First-principles data

According to HSE06@PBE, spinel CdAl2O4 in Fd-3m has a calculated band-gap energy of 4.22 eV. At the PBE+D3 level, cesium tin lead chloride (Cs₄SnPbCl₁₂) in P4/mmm, tetragonal shows a calculated band-gap energy of 1.66 eV. At the r2SCAN+rVV10 level, scandium aluminum oxide (ScAlO₃) in R3c, rhombohedral shows a calculated band-gap energy of 5.26 eV. In the lab, GeO2 (amorphous) shows an optical gap of 5.63 eV. According to HSE06@PBE, beta-quartz GeO2 in P6222 has a calculated band-gap energy of 5.13 eV. According to HSE06@PBE, InAl₂As₂Sb in Imm2, orthorhombic has a calculated band-gap energy of 1.29 eV. In experiments on bulk BaSiN2 (Cmce), the optical gap is 4.1 eV (roughly, at an unstated temperature). According to DFT (PBE), the (001) BaSiN₂ surface in Cmce, orthorhombic (11.5 Å thick film) has a calculated band-gap energy of 1.89 eV. Measurements on HfSiO4 (amorphous) find a band gap of 6.0 eV. At the HSE06@PBE level, HfSiO₄ in F4̄3m, cubic shows a calculated band-gap energy of 6.35 eV. In the lab, LiI (Fm-3m) shows a band gap of 5.9 eV. According to DFT (PBE), cubic LiI has a calculated band-gap energy of 4.24 eV. At the GW (G0W0@PBE) level, yttrium chloride (YCl₃) in P6₃/m, hexagonal shows a calculated band-gap energy of 6.16 eV. At the LDA (VWN) level, a 2D slab of WSeTe in P3̄m1, trigonal (2 layers thick) shows a calculated band-gap energy of 0.83 eV. According to r2SCAN+D3(BJ), a (110)-oriented surface of Hf-Cd compound HfCd in P4/nmm, tetragonal (8.6 Å thick film) has a calculated band-gap energy of 0.00 eV. In experiments on bulk LaGaO3 (Pnma), the band gap is 4.4 eV. According to DFT (PBE), the (112̄0) rhombohedral perovskite LaGaO₃ surface (11.2 Å thick film) has a calculated band-gap energy of 2.59 eV. Measurements on bulk Ba3In2O6 (tetragonal, I4/mmm) find a band gap of 2.8 eV (powder). According to rSCAN, a (101)-oriented surface of barium indium oxide (Ba₃In₂O₆) in I4/mmm, tetragonal (12.3 Å thick film) has a calculated band-gap energy of 1.39 eV. According to LDA (VWN), the Ta-W compound TaW₆ in I4/mmm, tetragonal has a calculated band-gap energy of 0.00 eV. At the LAK level, LuNbO4 in P21 shows a calculated band-gap energy of 3.29 eV. According to DFT (r2SCAN), Ga₂NAs in R3m, rhombohedral has a calculated band-gap energy of 0.00 eV. As measured, ZnS2 (Pa-3) has a band gap of 2.7 eV. According to HSE06@PBE, ZnS2 in Pa-3 has a calculated band-gap energy of 2.47 eV. As measured, bulk Al2O3 (θ, C2/m) has a band gap of 7.4 eV. At the SCAN level, the (100) theta-Al₂O₃ surface (11.5 Å thick film) shows a calculated band-gap energy of 5.15 eV. As measured, bulk CeCo2Si2 (I4/mmm) has a band gap of 0 eV (a metal, no gap). At the DFT (r2SCAN) level, a (100)-oriented surface of cerium cobalt silicide (CeCo₂Si₂) in I4/mmm, tetragonal (7.8 Å thick film) shows a calculated band-gap energy of 0.00 eV. At the DFT (PBEsol) level, the Y-Pt-Sn compound YPtSn in F4̄3m, cubic shows a calculated band-gap energy of 0.00 eV. In the lab, SrTiO3 (Pm-3m) shows a band gap of 3.25 eV (perovskite, ellipsometry). According to B3LYP, cubic SrTiO₃ in Pm3̄m, cubic has a calculated band-gap energy of 3.67 eV. At the HSE06@PBE level, a 2D slab of InGaSSe in P6₃mc, hexagonal (4 layers thick) shows a calculated band-gap energy of 1.50 eV. At the DFT (r2SCAN) level, a (010)-oriented surface of zinc tin oxide (Zn₂SnO₄) in Pbam, orthorhombic (14.6 Å thick film) shows a calculated band-gap energy of 1.94 eV. According to HSEsol, the (110) β-ThCl₄ surface (14.9 Å thick film) (remark: doubtful: the k-points may have missed a band edge, or a crossing of bands) has a calculated band-gap energy of 5.27 eV.